DFT results

1. KSrSb [#216]: rSCAN mean atomic volume 42.7 Å^3/atom
2. cubic SrCl2, -2.4% strain applied along the [110] axis: r²SCAN+D3(BJ) mean atomic volume 27.9 Å^3/atom [experiment: unstrained SrCl2 (Fm-3m): volume = 28.23 Å³/atom (diffraction)]
3. MoIn4 [#229]: HISS mean atomic volume 25.2 Å^3/atom
4. Heusler MgNi2In: PET-OMat-S (machine-learned potential) mean atomic volume 14.7 Å^3/atom
5. Ag2Al2S3O [#7]: MACE-MPA-0 (machine-learned potential) mean atomic volume 20.9 Å^3/atom
6. InAl2PAs2 [#156]: r2SCAN meta-GGA mean atomic volume 23.8 Å^3/atom
7. pyrite-type PtSb2 [Pa-3]: DFT-LDA mean atomic volume 22.5 Å^3/atom [experiment: volume = 22.28 Å³/atom (diffraction)]
8. RbVN2 [#122]: SevenNet-0 (machine-learned potential) (remark: doubtful) mean atomic volume 18.0 Å^3/atom
9. Ti3MoWAl [#139]: PET-OMat-S (machine-learned potential) mean atomic volume 16.2 Å^3/atom
10. MgYNO [P4/mmm]: r2SCAN meta-GGA mean atomic volume 12.7 Å^3/atom
11. CdZn2HgSTe3 [#38]: DFT (PBEsol) mean atomic volume 28.6 Å^3/atom
12. Zr3Sc3Ru2Pt4 [#139]: r2SCAN meta-GGA mean atomic volume 17.7 Å^3/atom